DFT results

FeNaO2 in #13
functional: DFT (PBEsol)
ρ: 4.443 g/cm³
mean distance to the closest neighbouring atom: 2.031 angstrom
unit-cell edge length a: 2.963 angstrom
b: 6.469 angstrom
lattice parameter c: 5.200 angstrom
interaxial angle β in the conventional cell: 123.8 degrees
lab value: FeNaO2 (phase not stated): density = 4.05 g/cm³

YLuAl2O6 in P-3m1
functional: hybrid DFT (HSE06)
calculated minimum vertical band gap: 5.698 eV

rutile (TiO2)
functional: DFT (PBEsol)
V/N: 10.4 A^3/atom
lab value: volume = 10.39 Å³/atom (300 K, diffraction)

rhombohedral GeTe
functional: OFR2
V/N: 26.4 A^3/atom
lab value: GeTe (Fm-3m): volume = 26.81 Å³/atom (diffraction)

UCsF6 in #148
functional: DFT (LDA)
magnetization M: 0.12 μB/atom

La4In5Se13 in Pbam, on the lattice of La4In5S13
functional: r²SCAN+D4
mean density of states in a window of roughly ±0.4 eV centred on E_F: 0.149 states/eV per atom

GaIr4Mn3 in #47
functional: hybrid DFT (HSE06)
calculated E_g: 0.00 eV

InW3 in #123
functional: HISS
calculated E_g: 0.00 eV

Mo2TaSi2C5 in #156
functional: hybrid DFT (HSE06)
calculated E_g: 0.00 eV

CoCu in Pm-3m
functional: optB86b-vdW
V/N: 11.1 A^3/atom

Fe6SnSi in P4/mmm, no spin
functional: r²SCAN-L
V/N: 11.5 A^3/atom

AgH4C2N3S2 in #14
functional: GW (G0W0@PBEsol)
calculated E_g: 3.94 eV

Mo2TaS3Se3 in #8, +1.5% isotropic strain within the (001) plane
functional: rev-vdW-DF2
mean density of states in a window of roughly ±0.2 eV centred on E_F: 0.373 states/eV per atom
strain energy per atom: 2.935 meV atom⁻¹
average of the two in-plane principal stresses (tension taken as positive): 1.692 GPa

Ti2Cd in P63/mmc
functional: DFT (r2SCAN)
isotropic aggregate V_S: 2.887 km/s
Debye temperature Θ_D from the average sound velocity: 362.5 K

Ga4Cu2AsPSe4 in #21
functional: DFT (PBEsol)
heat of formation: -0.41 eV atom⁻¹

C6H10N22O4 in #2
functional: HSE06+D3(BJ)
V/N: 10.2 A^3/atom
lab value: volume = 10.11 Å³/atom (173 K, diffraction)